Computed values

- KS9 (#5): r²SCAN+rVV10 mean atomic volume 28.0 Å^3/atom
- Sr3Mg3Al8 (#71): r2SCAN mean atomic volume 23.5 Å^3/atom
- Sc4BiSb3 (Pm-3m): r²SCAN+rVV10 mean atomic volume 25.6 Å^3/atom
- Na2CuVO4 (Pc): r2SCAN mean atomic volume 13.3 Å^3/atom
- Ho4GaSbS9 (#41): HSE06 mean atomic volume 21.7 Å^3/atom [measured: volume 21.48 Å³/atom (293 K, diffraction)]
- Ba3GaSe5 (P-1): r²SCAN+rVV10 mean atomic volume 30.6 Å^3/atom
- KCuCr2O4 (#164): r²SCAN+U mean atomic volume 11.5 Å^3/atom
- GaAlS3 (#164), without spin polarization: r²SCAN+rVV10 mean atomic volume 19.9 Å^3/atom
- Sc2Hf3N6 (#12): r2SCAN mean atomic volume 12.5 Å^3/atom
- RbThS2 (#166): r2SCAN mean atomic volume 28.7 Å^3/atom
- Sn2GeI6 (#43): r²SCAN+rVV10 mean atomic volume 39.5 Å^3/atom
- Y5Sn3 (P63/mcm): r2SCAN mean atomic volume 28.6 Å^3/atom [measured: volume 28.03 Å³/atom (diffraction)]
- Tb6Mg22Zr (R3m): r2SCAN mean atomic volume 24.9 Å^3/atom
- Co18Ni14IrCu11 (#160): r2SCAN mean atomic volume 10.9 Å^3/atom
- DyZnAsO (#166): r²SCANh mean atomic volume 17.2 Å^3/atom
- KSiTe2 (#86): r²SCAN+rVV10 mean atomic volume 37.8 Å^3/atom